DFT results

According to MACE-MPA-0 (machine-learned potential), cubic NdCoO3 (remark: not the ground state) has an atomic volume of 11.3 Å3/atom. As measured, NdCoO3 (Pm-3m) has a volume of 10.72 Å³/atom (diffraction).
According to PBE, indium gallium oxide (InGaO3) (I4/mcm, No. 140) (at 6 GPa) has an atomic volume of 10.8 Å3/atom. Measurements on InGaO3 (P63/mmc) at ambient pressure find a volume of 11.42 Å³/atom (diffraction).
At the PET-MAD-S 1.6 (machine-learned potential) level, tantalum tungsten molybdenum nitride (Ta2W3MoN6) (Amm2, No. 38) (+4.5% uniaxial strain along [010]) shows an atomic volume of 10.5 Å3/atom.
According to r2SCAN, GeSi5N8 (I-4, No. 82) has an atomic volume of 9.8 Å3/atom.
According to MACE-MPA-0 (machine-learned potential), RbSrLaMoO6 (F-43m) has an atomic volume of 16.0 Å3/atom.
At the PBE level, the V-Ir-Pt compound V7Ir3Pt18 (P-3m1, No. 164) shows an atomic volume of 14.9 Å3/atom.
According to GFN1-xTB (tight binding), Ti3CN2 (C2/m) (C2/m order) has an atomic volume of 9.4 Å3/atom.
At the PET-MAD-S 1.6+D3(BJ) (machine-learned potential) level, Bi4Te3SSe2 (Pm, No. 6) shows an atomic volume of 31.3 Å3/atom.
At the PBEsol level, GeTi3O8 (Immm, No. 71) shows an atomic volume of 10.2 Å3/atom.
At the LDA level, RbZnCO3F (P-6m2, No. 187) shows an atomic volume of 12.6 Å3/atom.
According to PBE, Al4AsP3 (P-43m, No. 215) has an atomic volume of 21.5 Å3/atom.
At the PBE level, tetragonal perovskite NaTaO3 shows an atomic volume of 12.3 Å3/atom. As measured, NaTaO3 (Pnma) has a volume of 11.74 Å³/atom (diffraction).
According to PET-OMat-S (machine-learned potential), FeB-type TiSi (Pnma) has an atomic volume of 14.9 Å3/atom.
At the PET-OMAD-S (machine-learned potential) level, α-BiB3O6 (C2) shows an atomic volume of 11.6 Å3/atom. In the lab, it shows a volume of 11.13 Å³/atom (diffraction).
According to PBE, iridium palladium silicide (IrPd3Si4) (Pm, No. 6) (+3% uniaxial strain along [001]) has an atomic volume of 15.0 Å3/atom.
According to MACE-MPA-0 (machine-learned potential), C54 TiSi2 (-0.75% uniaxial strain along [100]) has an atomic volume of 13.9 Å3/atom. When unstrained TiSi2 (Fddd) is measured, the volume is 14.14 Å³/atom (diffraction).
According to PBE, the Rh-Co compound RhCo (R-3m, No. 166) has an atomic volume of 12.8 Å3/atom.
At the PBEsol level, AgGaSSe (Pm, No. 6) shows an atomic volume of 18.8 Å3/atom.
According to SCAN, SnSi3C2Ge2 (Amm2, No. 38) (at 3 GPa) has an atomic volume of 16.0 Å3/atom.
At the LDA level, AgCuAl3 (Cm) shows an atomic volume of 14.8 Å3/atom.
According to PBEsol, barium iron hafnium oxide (BaFe2HfO6) (R32, No. 155) (remark: doubtful) has an atomic volume of 11.1 Å3/atom.
According to PBEsol, InGaNAs (P3m1) (+1.2% uniaxial strain along [11-20]) has an atomic volume of 19.0 Å3/atom.
At the CHGNet 0.3.0 (machine-learned potential) level, zirconium vanadium niobium nitride (ZrV4Nb3N8) (R3m, No. 160) (at 10 GPa) shows an atomic volume of 9.7 Å3/atom.
According to PBEsol, BaZrO2Cl2 (P4mm) (at 16 GPa) has an atomic volume of 15.5 Å3/atom.